| formula | space group | case | functional | result | experiment |
|---|---|---|---|---|---|
| hexagonal ZnTe | P6$_3$mc | [0001]–[1$\bar{1}$00] shear strain: +3.38% | LAK | calculated lowest direct band-gap energy E$_{dir}$ 2.036 eV | ZnTe (P63mc): band gap = 2.3 eV (nanostructure, micro-photoluminescence of single nanowires at room temperature) |
| Y$_2$Sc$_2$Si$_2$N | I4/mmm | - | r2SCAN meta-GGA | E$_{form}$ -1.25 eV atom⁻¹ | - |
| In$_2$S$_3$ | Cm | - | HSE06+D3(BJ) | calculated band gap 1.81 eV | In2S3 (beta, tetragonal, I41/amd): band gap = 2.0 eV (single crystal, optical absorption) |
| BaPtWO6 | P312 | - | DFT (PBEsol) | B$_0$ 97 GPa | - |